DFT results

GFN1-xTB (tight binding) run on Ga5PAs4 (R3m), +0.5% biaxial strain in the (0001) plane finished: average volume per atom = 24 Å³ per atom
PBEsol run on rhombohedral TiYAl₂O₆ (R32, #155) finished: average volume per atom = 10 Å³ per atom
PET-OMat-S (machine-learned potential) run on rhombohedral In₂Al₂BN₅ (R3m, #160) finished: average volume per atom = 12 Å³ per atom
PET-OMat-S (machine-learned potential) run on monoclinic IrCoSi₂ (P2₁, #4), -2% uniaxial deformation along [100] finished: average volume per atom = 12 Å³ per atom
PBEsol run on antifluorite Na₂Te finished: average volume per atom = 32 Å³ per atom [experimental value: volume 32.42 Å³/atom (diffraction)]
PBE run on Mg3HgTe4 (R3m) finished: average volume per atom = 35 Å³ per atom
r2SCAN run on cubic PbZrO₃ (Pm-3m, #221) finished: average volume per atom = 14 Å³ per atom [experimental value: PbZrO3 (Pbam): volume 14.27 Å³/atom (100 K, diffraction)]
r2SCAN run on tetragonal V₂MoS₆ (P4₂/mnm, #136), under 10 GPa pressure finished: average volume per atom = 17 Å³ per atom
PBE+U run on monoclinic Na₆TiCrO₇ (Pc, #7) finished: average volume per atom = 15 Å³ per atom
MACE-MPA-0+D3(BJ) (machine-learned potential) run on trigonal ordered HfS₁.₇₅Se₀.₂₅ (P3m1, #156), -0.75% equibiaxial strain in (0001) finished: average volume per atom = 22 Å³ per atom
PBEsol run on LuAuSn (P63mc) finished: average volume per atom = 22 Å³ per atom [experimental value: LuAuSn (F-43m): volume 23.58 Å³/atom (diffraction)]
PBEsol run on orthorhombic ordered YIn₁.₅Al₀.₅N₃ (Pmm2, #25), under 4 GPa pressure finished: average volume per atom = 12 Å³ per atom
EAM (force field) run on WPtPd (Imm2), -1.2% biaxial strain in the (001) plane finished: average volume per atom = 16 Å³ per atom
PBE run on Mg2Cu3Zn (R-3m) finished: average volume per atom = 15 Å³ per atom
r2SCAN run on tetragonal ScNbO₄ (P-4m2, #115) finished: average volume per atom = 11 Å³ per atom
PET-OMat-S+D3(BJ) (machine-learned potential) run on orthorhombic GeSi₂O₆ (C222, #21), +2% uniaxial deformation along [100] finished: average volume per atom = 15 Å³ per atom
TPSS run on cubic Mg₄ZrN₄ (P-43m, #215) finished: average volume per atom = 13 Å³ per atom
MACE-MPA-0 (machine-learned potential) run on monoclinic ordered AgInS₀.₅Se₁.₅ (C2, #5) finished: average volume per atom = 28 Å³ per atom
GFN1-xTB (tight binding) run on trigonal NbSi₅C₆ (P3m1, #156) finished: average volume per atom = 12 Å³ per atom
rev-vdW-DF2 run on hexagonal TiReTe₄ (P-6m2, #187) finished: average volume per atom = 26 Å³ per atom
r2SCAN run on Ga4PAs2Sb (Pm), -1.5% biaxial strain in the (100) plane finished: average volume per atom = 23 Å³ per atom
PBEsol run on monoclinic PtPdNi₂Si₄ (Pm, #6) finished: average volume per atom = 13 Å³ per atom
r2SCAN run on orthorhombic Pb₂MgSe₂Te (Immm, #71) finished: average volume per atom = 28 Å³ per atom
LDA run on monoclinic PbSi₅N₈ (Pm, #6) finished: average volume per atom = 11 Å³ per atom
r2SCAN run on Ag2CuSn (P3m1), at 5 GPa finished: average volume per atom = 17 Å³ per atom
PBEsol run on rhombohedral MgO (R-3m, #166), +0.5% equibiaxial strain in (0001) finished: average volume per atom = 9 Å³ per atom [experimental value: unstrained MgO (Fm-3m): volume 9.34 Å³/atom (diffraction)]
PBEsol run on LiCu3O2 (R-3m) finished: average volume per atom = 12 Å³ per atom
PBEsol run on hexagonal ordered Sr₀.₅Ca₀.₅Mg₂ (P6₃mc, #186), -4.5% equibiaxial strain in (0001) finished: average volume per atom = 27 Å³ per atom
MACE-MPA-0 (machine-learned potential) run on tetragonal PtPb₄ (P4/nbm, #125) finished: average volume per atom = 28 Å³ per atom [experimental value: volume 26.55 Å³/atom (diffraction)]
PBEsol run on orthorhombic TaNb₂N₃ (Immm, #71), under 6 GPa pressure finished: average volume per atom = 10 Å³ per atom
PBE run on tetragonal CuO (P4₂/mmc, #131), -1.5% equibiaxial strain in (001) finished: average volume per atom = 11 Å³ per atom [experimental value: unstrained CuO (C2/c): volume 10.13 Å³/atom (diffraction)]
PBE+D3(BJ) run on tetragonal BiOCl, under 6 GPa pressure finished: average volume per atom = 17 Å³ per atom [experimental value: BiOCl (P4/nmm) at ambient pressure: volume 18.52 Å³/atom (diffraction)]